Task: estimate the r²SCAN+U result for SrCrF4 (I4/mcm, tetragonal).
Answer: highest lattice vibrational frequency 565 1/cm, highest zone-center longitudinal optical phonon frequency 562 1/cm, average phonon frequency 244 1/cm, first-moment Debye temperature 468 K, maximum phonon gap 45 1/cm and zero-point energy 45.4 meV/atom

Q: What does r²SCAN+rVV10 give for CsPdCl3 (Ibam, orthorhombic)?
A: The highest lattice vibrational frequency is 356 1/cm, the average phonon frequency is 148 1/cm, the first-moment Debye temperature is 284 K, the maximum phonon gap is 77 1/cm, the zero-point energy is 27.6 meV/atom and the constant-volume specific heat capacity at 298 K is 0.339 kJ/(kg K).

Task: estimate the r2SCAN meta-GGA result for tritin tetroxide (P42/mbc, tetragonal).
Answer: highest lattice vibrational frequency 622 1/cm, average phonon frequency 299 1/cm, first-moment Debye temperature 573 K, maximum phonon gap 20 1/cm, zero-point energy 55.5 meV/atom and constant-volume specific heat capacity at 298 K 0.339 kJ/(kg K)

Q: What does r2SCAN meta-GGA give for BiCuSnS4 (Imma) (remark: may be too low, without LO-TO splitting)?
A: The highest lattice vibrational frequency is 334 1/cm.

Task: estimate the r²SCAN+U result for MgMn2GaO6 (P1, triclinic) (remark: may be too low, without LO-TO splitting).
Answer: highest lattice vibrational frequency 676 1/cm

Q: What does r²SCAN+rVV10 give for cesium tetrabromomercurate (P21/c, monoclinic) (remark: has imaginary modes)?
A: The highest lattice vibrational frequency is 183 1/cm and the highest zone-center longitudinal optical phonon frequency is 183 1/cm.

Task: estimate the r²SCAN+rVV10 result for AgBi2O3F (P21/m, monoclinic).
Answer: highest lattice vibrational frequency 586 1/cm, highest zone-center longitudinal optical phonon frequency 586 1/cm, average phonon frequency 227 1/cm, first-moment Debye temperature 435 K, maximum phonon gap 0 1/cm and zero-point energy 42.2 meV/atom

Q: What does r2SCAN meta-GGA give for SnGe3O8 (Immm, orthorhombic)?
A: The highest lattice vibrational frequency is 857 1/cm, the average phonon frequency is 430 1/cm, the first-moment Debye temperature is 825 K, the maximum phonon gap is 22 1/cm, the zero-point energy is 80.0 meV/atom and the constant-volume specific heat capacity at 298 K is 0.449 kJ/(kg K).

Task: estimate the r2SCAN meta-GGA result for double perovskite Ca2InTaO6.
Answer: highest lattice vibrational frequency 795 1/cm, average phonon frequency 329 1/cm, first-moment Debye temperature 631 K, maximum phonon gap 89 1/cm, zero-point energy 61.2 meV/atom and constant-volume specific heat capacity at 298 K 0.420 kJ/(kg K)

Q: What does r2SCAN meta-GGA give for Rb2Li2GeO4 (P-1)?
A: The highest lattice vibrational frequency is 792 1/cm, the highest zone-center longitudinal optical phonon frequency is 792 1/cm, the average phonon frequency is 328 1/cm, the first-moment Debye temperature is 630 K, the maximum phonon gap is 30 1/cm and the zero-point energy is 61.0 meV/atom.

Task: estimate the r2SCAN meta-GGA result for FeCuSb (P4/nmm, tetragonal).
Answer: highest lattice vibrational frequency 255 1/cm, average phonon frequency 146 1/cm, first-moment Debye temperature 280 K, maximum phonon gap 17 1/cm, zero-point energy 27.2 meV/atom and constant-volume specific heat capacity at 298 K 0.296 kJ/(kg K)

Task: estimate the r2SCAN meta-GGA result for calcium orthostannate (Pbam, orthorhombic).
Answer: highest lattice vibrational frequency 654 1/cm, highest zone-center longitudinal optical phonon frequency 654 1/cm, average phonon frequency 333 1/cm, first-moment Debye temperature 640 K, maximum phonon gap 0 1/cm and zero-point energy 62.0 meV/atom

Q: What does r2SCAN meta-GGA give for SrCaMgSi2O7 (P21, monoclinic)?
A: The highest lattice vibrational frequency is 1086 1/cm, the highest zone-center longitudinal optical phonon frequency is 1086 1/cm, the average phonon frequency is 437 1/cm, the first-moment Debye temperature is 838 K, the maximum phonon gap is 174 1/cm and the zero-point energy is 81.2 meV/atom.

Q: What does r²SCAN+rVV10 give for samarium oxybromide (P4/nmm, tetragonal)?
A: The highest lattice vibrational frequency is 592 1/cm, the highest zone-center longitudinal optical phonon frequency is 573 1/cm, the average phonon frequency is 228 1/cm, the first-moment Debye temperature is 437 K, the maximum phonon gap is 134 1/cm and the zero-point energy is 42.4 meV/atom.

Q: What does r2SCAN meta-GGA give for M-fergusonite samarium niobate?
A: The highest lattice vibrational frequency is 839 1/cm, the highest zone-center longitudinal optical phonon frequency is 839 1/cm, the average phonon frequency is 357 1/cm, the first-moment Debye temperature is 685 K, the maximum phonon gap is 63 1/cm and the zero-point energy is 66.4 meV/atom.

Q: What does r2SCAN meta-GGA give for KFe2S3 (Cmcm, orthorhombic)?
A: The highest lattice vibrational frequency is 418 1/cm, the highest zone-center longitudinal optical phonon frequency is 415 1/cm, the average phonon frequency is 200 1/cm, the first-moment Debye temperature is 384 K, the maximum phonon gap is 72 1/cm and the zero-point energy is 37.2 meV/atom.

Q: What does r2SCAN meta-GGA give for MgAlO(PO4) (P21/c, monoclinic)?
A: The highest lattice vibrational frequency is 1247 1/cm, the highest zone-center longitudinal optical phonon frequency is 1247 1/cm, the average phonon frequency is 514 1/cm, the first-moment Debye temperature is 986 K, the maximum phonon gap is 118 1/cm and the zero-point energy is 95.6 meV/atom.

As measured, NaCl (Fm-3m) has a zone-centre LO phonon of 265 cm⁻¹ (derived from TO frequency and measured dielectric constants, Lyddane-Sachs-Teller relation) and a Debye temperature of 306 K (from elastic constants, from Voigt-Reuss-Hill speeds of measured elastic constants).
Q: What does r2SCAN meta-GGA give for rock-salt sodium chloride (Fm-3m, cubic)?
A: The highest lattice vibrational frequency is 262 1/cm, the highest zone-center longitudinal optical phonon frequency is 262 1/cm, the average phonon frequency is 149 1/cm, the first-moment Debye temperature is 286 K, the maximum phonon gap is 0 1/cm and the zero-point energy is 27.7 meV/atom.

Task: estimate the r²SCAN+rVV10 result for BaCaMgBi2 (Cmc21, orthorhombic).
Answer: highest lattice vibrational frequency 264 1/cm, highest zone-center longitudinal optical phonon frequency 249 1/cm, average phonon frequency 115 1/cm, first-moment Debye temperature 221 K, maximum phonon gap 14 1/cm and zero-point energy 21.4 meV/atom

Q: What does r²SCAN+rVV10 give for rubidium tetrabromozincate (P21/c, monoclinic)?
A: The highest lattice vibrational frequency is 243 1/cm and the highest zone-center longitudinal optical phonon frequency is 243 1/cm.

Task: estimate the r2SCAN meta-GGA result for cesium chlorochromate (Pnma, orthorhombic).
Answer: highest lattice vibrational frequency 1037 1/cm, highest zone-center longitudinal optical phonon frequency 1037 1/cm, average phonon frequency 315 1/cm, first-moment Debye temperature 603 K, maximum phonon gap 490 1/cm and zero-point energy 58.5 meV/atom

Task: estimate the r²SCAN+U result for beta-triuranium octaoxide.
Answer: highest lattice vibrational frequency 854 1/cm, highest zone-center longitudinal optical phonon frequency 853 1/cm, average phonon frequency 295 1/cm, first-moment Debye temperature 565 K, maximum phonon gap 0 1/cm and zero-point energy 54.8 meV/atom

Task: estimate the r2SCAN meta-GGA result for Sr2PN3 (Cmce, orthorhombic).
Answer: highest lattice vibrational frequency 1015 1/cm, highest zone-center longitudinal optical phonon frequency 1015 1/cm, average phonon frequency 398 1/cm, first-moment Debye temperature 763 K, maximum phonon gap 122 1/cm and zero-point energy 74.0 meV/atom

In the lab, Si (phase not stated) shows a Debye temperature of 645 K (low-temperature value).
Task: estimate the r2SCAN meta-GGA result for type-IV clathrate Si (P6/mmm).
Answer: highest lattice vibrational frequency 508 1/cm, average phonon frequency 325 1/cm, first-moment Debye temperature 624 K, maximum phonon gap 17 1/cm, zero-point energy 60.5 meV/atom and constant-volume specific heat capacity at 298 K 0.712 kJ/(kg K)

Task: estimate the r²SCAN+rVV10 result for Mg4MnSe5 (I-4, tetragonal).
Answer: highest lattice vibrational frequency 331 1/cm, highest zone-center longitudinal optical phonon frequency 331 1/cm, average phonon frequency 185 1/cm, first-moment Debye temperature 354 K, maximum phonon gap 48 1/cm and zero-point energy 34.3 meV/atom

Q: What does r2SCAN meta-GGA give for BaLa2PtO5 (P4/mbm, tetragonal)?
A: The highest lattice vibrational frequency is 693 1/cm, the average phonon frequency is 256 1/cm, the first-moment Debye temperature is 490 K, the maximum phonon gap is 118 1/cm, the zero-point energy is 47.5 meV/atom and the constant-volume specific heat capacity at 298 K is 0.278 kJ/(kg K).

Task: estimate the r2SCAN meta-GGA result for ErBO3 (C2/c).
Answer: highest lattice vibrational frequency 1220 1/cm, average phonon frequency 510 1/cm, first-moment Debye temperature 979 K, maximum phonon gap 49 1/cm, zero-point energy 94.9 meV/atom and constant-volume specific heat capacity at 298 K 0.345 kJ/(kg K)

Task: estimate the r2SCAN meta-GGA result for Cu2ZnSnSeS3 (P1, triclinic).
Answer: highest lattice vibrational frequency 346 1/cm, highest zone-center longitudinal optical phonon frequency 346 1/cm, average phonon frequency 183 1/cm, first-moment Debye temperature 351 K, maximum phonon gap 24 1/cm and zero-point energy 34.1 meV/atom

Task: estimate the r2SCAN meta-GGA result for double perovskite Ba2HoRuO6.
Answer: highest lattice vibrational frequency 776 1/cm, average phonon frequency 290 1/cm, first-moment Debye temperature 557 K, maximum phonon gap 107 1/cm, zero-point energy 54.0 meV/atom and constant-volume specific heat capacity at 298 K 0.323 kJ/(kg K)

Task: estimate the r2SCAN meta-GGA result for Ag4AuF5 (Immm) (remark: has imaginary modes; may be too low, without LO-TO splitting).
Answer: highest lattice vibrational frequency 461 1/cm

Task: estimate the r2SCAN meta-GGA result for barium copper sulfur fluoride (P4/nmm, tetragonal).
Answer: highest lattice vibrational frequency 374 1/cm, highest zone-center longitudinal optical phonon frequency 374 1/cm, average phonon frequency 159 1/cm, first-moment Debye temperature 305 K, maximum phonon gap 0 1/cm and zero-point energy 29.6 meV/atom

Q: What does r²SCAN+U give for Ba3NiSn2O9 (P-3m1) (remark: may be too low, without LO-TO splitting)?
A: The highest lattice vibrational frequency is 730 1/cm.